Simulation summary

At the SCAN level, MgTiNiCu (space group F-43m) shows an energy of formation of -0.24 eV per atom.
At the HISS level, orthorhombic intermetallic TaRuZnNi (space group Pmmm) shows a calculated band gap of 0.00 eV.
At the DFT (r2SCAN) level, monoclinic MgHg3SSe2Te (space group Cm) (under biaxial strain of +1.2% in the (100) plane) shows a lattice constant a of 8.693 Å, a lattice constant b of 8.813 Å, a lattice constant c of 7.605 Å, a density of 6.625 g/cm³, a mean distance to the nearest neighbour of 2.591 Å and a shortest distance from Te to its first shell of neighbours of 2.801 Å.
According to PET-OMAD-S (machine-learned potential), rhombohedral Cu3NbSeTe3 (space group R3m) has a volume of 24.5 Å³ per atom.
According to SevenNet-0 (machine-learned potential), tetragonal intermetallic Pd5Au2Cu (space group I4/mmm) has an elastic constant C44 of 61.56 GPa, a Poisson's ratio (Hill average) of 0.392, a longitudinal speed of sound in a polycrystal of 4.045 km/s, a transverse speed of sound in a polycrystal of 1.708 km/s and an elastic Debye temperature of 229.7 K.
According to DFT (r2SCAN), NaSrAs (space group F-43m) has a volume of 31.1 Å³ per atom. When NaSrAs (P-62m) is measured, the volume is 27.04 Å³/atom (diffraction).
According to BEEF-vdW, tetragonal In2SnSe (indium tin selenide) (space group I-42d) has a calculated band gap of 0.00 eV.
According to hybrid DFT (HSE06), orthorhombic FeRuB2 (iron ruthenium boride) (space group Imm2) has an energy of formation of 0.02 eV per atom.
According to PET-OMat-S+D3(BJ) (machine-learned potential), tetragonal LiSr2AgO4 (lithium strontium silver oxide) (space group P4/mmm) has an elastic constant C44 of 36.67 GPa, a Poisson's ratio (Hill average) of 0.282, a longitudinal speed of sound in a polycrystal of 5.404 km/s, a transverse speed of sound in a polycrystal of 2.978 km/s and an elastic Debye temperature of 411.4 K.
According to DFT (PBEsol), SrY2Al9 (space group R-3m) has a density of states within about 0.4 eV of the Fermi level of 0.464 states/eV per atom, a shear modulus (Hill average) of 40.38 GPa, a Young's modulus (Hill average) of 102.3 GPa, an elastic constant C11 of 132.8 GPa, an elastic constant C12 of 37.56 GPa and an elastic constant C13 of 43.17 GPa.
At the DFT (PBEsol) level, hexagonal Ag3Si (silver silicide) (space group P6_3/mmc) shows a volume of 16.1 Å³ per atom.
According to evGW0@r²SCAN, tetragonal RbCdPO4 (space group I-4) has a calculated band gap of 6.30 eV.
At the r²SCAN-L level, delafossite copper indium oxide (uniaxial strain ε = +1% along [0001]) shows an energy relative to the unstrained cell of 0.778 meV/atom and a uniaxial stress, positive in tension of 2.378 GPa.
According to DFT (LDA), chalcopyrite silver thioaluminate has a volume of 20.3 Å³ per atom. In the lab, it shows a volume of 20.80 Å³/atom (diffraction).
According to PET-OMat-S (machine-learned potential), Au3AgZn4 (space group R-3m) (+2.25% shear strain between [0001] and [11-20]) (remark: without LO-TO splitting) has a top optical phonon of 151 cm⁻¹.
At the DFT (PBEsol) level, tetragonal intermetallic Ag2Cu3Zn (space group P4/mmm) shows a density of states within about 0.2 eV of the Fermi level of 0.293 states/eV per atom.